Computed values

PBE+D3(BJ) predicts that AlB2N3 in Cm has a volume of 9.3 Å3/atom.
DFT (PBE) predicts that ordered Ga0.5Al0.5Sb in R3m (+0.5% biaxial strain in the (0001) plane) has a volume of 30.4 Å3/atom.
MACE-MPA-0+D3(BJ) (machine-learned potential) predicts that ordered Zr0.5Hf0.5O2 in P21/c (-0.75% uniaxial strain along [001]) has a volume of 12.8 Å3/atom.
DFT (PBE) gives LiCuO in Cmme a volume of 12.7 Å3/atom. Experiment gives LiCuO (I4/mmm) a volume of 11.50 Å³/atom (diffraction).
MACE-MPA-0 (machine-learned potential) predicts that Y2HfTiO7 in Cm (at 5 GPa) has a volume of 12.4 Å3/atom.
DFT-LDA predicts that BaCaHf2O6 in P4/mmm has a volume of 13.5 Å3/atom.
DFT (PBEsol) gives AlGaP2 in P-4m2 a volume of 20.3 Å3/atom.
PET-OMAD-S (machine-learned potential) gives Nb3AlC2 in P63/mmc a volume of 13.3 Å3/atom.
DFT (PBEsol) gives ordered Zr0.5Ti0.5O2 in Cmmm a volume of 11.5 Å3/atom.
MACE-MPA-0+D3(BJ) (machine-learned potential) gives ordered In0.25Ga0.75Te in P3m1 (-1% uniaxial strain along [1-100]) a volume of 30.2 Å3/atom.
r2SCAN meta-GGA predicts that Ti3Co3Ge2Si in P-6 has a volume of 13.2 Å3/atom.
PET-OMat-S (machine-learned potential) predicts that TiPtSiGe in Pmn21 (+3% uniaxial strain along [100]) has a volume of 16.3 Å3/atom.
DFT-LDA gives Hf2ZrTiO8 in Pmm2 a volume of 10.3 Å3/atom.
DFT (PBEsol) predicts that baddeleyite TiO2 (+1% biaxial strain in the (100) plane) has a volume of 9.7 Å3/atom. Measurements on unstrained TiO2 (P21/c) find a volume of 8.68 Å³/atom (diffraction).
DFT-LDA gives Ta2O5 in Cmmm a volume of 13.6 Å3/atom. When Ta2O5 (Pmmm) is measured, the volume is 12.73 Å³/atom (diffraction).
PBE+D3(BJ) gives SiSSe in P3m1 a volume of 19.3 Å3/atom.
GFN1-xTB (tight binding) predicts that B20 CoSi (+1% biaxial strain in the (001) plane) has a volume of 11.6 Å3/atom.
PET-OMAD-S (machine-learned potential) gives V4InC3 in P63/mmc (+1.5% biaxial strain in the (0001) plane) a volume of 11.0 Å3/atom.
GFN1-xTB (tight binding) gives IrCoNi2Si4 in Pm (-1.2% biaxial strain in the (001) plane) (remark: doubtful: it relaxed to a cell whose proportions differ from the given one's by over 8%) a volume of 13.6 Å3/atom.
DFT-LDA predicts that CsRbSnF6 in P3m1 has a volume of 15.8 Å3/atom.
DFT (PBE) predicts that Li2NbPO6 in R3 has a volume of 9.8 Å3/atom.
DFT (PBEsol) predicts that PbBeSSe in Pmm2 has a volume of 23.5 Å3/atom.
SevenNet-0 (machine-learned potential) predicts that Sr2Au3Sb3O8 in R32 has a volume of 16.1 Å3/atom.
SevenNet-l3i5 (machine-learned potential) gives Ca2ZrTiO6 in P4/mmm (at 3 GPa) a volume of 12.9 Å3/atom.